Task: estimate the PBE result for hexagonal close-packed Pt (remark: doubtful).
Answer: Fermi-level density of states 1.747 states/eV per atom

Task: estimate the r2SCAN result for a sheet of SnCuO₂.
Answer: Fermi-level density of states 0.210 states/eV per atom

Task: estimate the r2SCAN result for ordered GaP₀.₅Sb₀.₅ (space group P3m1).
Answer: Fermi-level density of states 0.015 states/eV per atom

Q: What does r2SCAN give for rock-salt ScAs (space group Fm-3m)?
A: The Fermi-level density of states is 0.107 states/eV per atom, the VRH shear modulus G is 61.01 GPa, the Hill Young's modulus E_H is 149.9 GPa, the C11 is 204.5 GPa, the C12 is 35.89 GPa and the C44 is 49.03 GPa.

Task: estimate the LDA result for In₂SbBi (space group P4mm) (under 6 GPa pressure).
Answer: Fermi-level density of states 0.381 states/eV per atom

Q: What does PBEsol+SOC give for rock salt ZrC (space group Fm3̄m)?
A: The Fermi-level density of states is 0.145 states/eV per atom.

Q: What does AM05 give for Sr₂TiNbO₆ (space group P4/mmm)?
A: The Fermi-level density of states is 0.205 states/eV per atom.

Task: estimate the PBE result for LaYPt4Si4 (space group P4mm).
Answer: Fermi-level density of states 0.512 states/eV per atom

Q: What does LDA give for TiCu (space group R3̄m)?
A: The Fermi-level density of states is 1.129 states/eV per atom and the average Fermi velocity is 3.672 10⁵ m/s.

Task: estimate the PBEsol+SOC result for RhPb (space group P6₃/mmc).
Answer: Fermi-level density of states 0.368 states/eV per atom and average Fermi velocity 7.091 10⁵ m/s

Task: estimate the PBE result for rock salt CuO (under 12 GPa pressure).
Answer: Fermi-level density of states 0.709 states/eV per atom and average Fermi velocity 4.753 10⁵ m/s

Task: estimate the PBEsol+U result for rutile WO₂.
Answer: Fermi-level density of states 0.221 states/eV per atom

Task: estimate the PBE+D3(BJ) result for SnTaS2Se2 (space group P3m1).
Answer: Fermi-level density of states 0.486 states/eV per atom

Q: What does r²SCAN+rVV10 give for Si2CGe (space group R3m) (+3% uniaxial strain along [0001], other dimensions held)?
A: The Fermi-level density of states is 0.189 states/eV per atom, the average Fermi velocity is 7.222 10⁵ m/s, the strain energy is 12.17 meV/atom and the uniaxial stress (tension positive) is 8.216 GPa.

Task: estimate the LDA result for CsAu4Se3 (space group P4/mmm).
Answer: Fermi-level density of states 0.376 states/eV per atom

Task: estimate the PBEsol result for B1 SiC.
Answer: Fermi-level density of states 0.156 states/eV per atom, average Fermi velocity 4.632 10⁵ m/s and structural energy difference relative to the R3m form 661.2 meV/atom

Task: estimate the PBEsol result for YHfC₂ (space group R3̄m) (at the lattice parameters of YNbC₂).
Answer: Fermi-level density of states 0.429 states/eV per atom and average Fermi velocity 6.445 10⁵ m/s

Task: estimate the PBEsol result for Ag₄AuNiSn₂ (space group P4̄m2) (at the lattice parameters of Ag₄CuNiSn₂) (remark: doubtful).
Answer: Fermi-level density of states 0.397 states/eV per atom

Q: What does PBEsol give for Mn₂FePd (space group P4/mmm) (at the lattice parameters of Mn₂FeNi)?
A: The Fermi-level density of states is 1.031 states/eV per atom, the average Fermi velocity is 2.647 10⁵ m/s, the spin polarization near the Fermi level is 22.55 % and the maximum local spin moment is 2.632 μB.

Q: What does PBEsol give for TaZr₂CN₂ (space group P3m1) (under 6 GPa pressure)?
A: The Fermi-level density of states is 0.281 states/eV per atom.

Q: What does r2SCAN give for MgCrO₂ (space group R3̄m) (remark: not the ground state)?
A: The Fermi-level density of states is 0.866 states/eV per atom, the average Fermi velocity is 1.454 10⁵ m/s, the spin polarization near the Fermi level is 84.14 % and the maximum local spin moment is 3.082 μB.

Q: What does PBEsol give for W (space group Fm-3m)?
A: The Fermi-level density of states is 1.363 states/eV per atom.

Q: What does SCAN give for WVGeSi₃ (space group P4mm)?
A: The Fermi-level density of states is 0.309 states/eV per atom.

Task: estimate the PBEsol result for TiTa (space group Cmmm).
Answer: Fermi-level density of states 1.771 states/eV per atom and average Fermi velocity 3.571 10⁵ m/s

Q: What does LDA give for hexagonal AgNiO₂ (space group P6₃/mmc)?
A: The Fermi-level density of states is 0.748 states/eV per atom, the spin polarization near the Fermi level is 38.70 % and the maximum local spin moment is 0.302 μB.
In the lab, AgNiO2 (2H delafossite, charge-ordered tripled cell, P6322) shows an ordered moment of 1.552 μB (for Ni, 4 K, neutron powder diffraction).

Task: estimate the PBEsol result for HfZrN (space group Pmn21).
Answer: Fermi-level density of states 0.474 states/eV per atom

Task: estimate the r²SCAN+SOC result for TiNbGe2 (space group Amm2).
Answer: Fermi-level density of states 0.394 states/eV per atom and average Fermi velocity 6.456 10⁵ m/s

Q: What does r²SCAN+rVV10 give for L12 MnNi3 (space group Pm-3m)?
A: The Fermi-level density of states is 0.440 states/eV per atom, the spin polarization near the Fermi level is -28.58 % and the maximum local spin moment is 3.600 μB.
As measured, it has an ordered moment of 3.18 μB (for Mn, ordered alloy, average Mn moment).

Q: What does PBEsol give for rutile MoO₂ (space group P4₂/mnm)?
A: The Fermi-level density of states is 0.551 states/eV per atom and the spin polarization near the Fermi level is 28.84 %.

Q: What does PBE give for MoReTe₄ (space group P6̄m2) (under 6 GPa pressure) (remark: doubtful: the k-mesh, or the interpolation on it, may be too coarse)?
A: The Fermi-level density of states is 0.661 states/eV per atom.

Q: What does TPSS give for GaAlNP (space group Pmm2)?
A: The Fermi-level density of states is 0.029 states/eV per atom.

Q: What does r2SCAN give for ordered Si₀.₅Ge₀.₅ (space group Fm3̄m) (at the lattice parameters of SiSn)?
A: The Fermi-level density of states is 0.540 states/eV per atom.